Simulation summary

formula; space group; functional; cell volume per atom [Å3/atom]; experiment
ZrNbAs; P4/nmm; r2SCAN; 18.4; -
monoclinic LiP; P2₁/c; PBE; 15.7; volume = 15.58 Å³/atom (diffraction)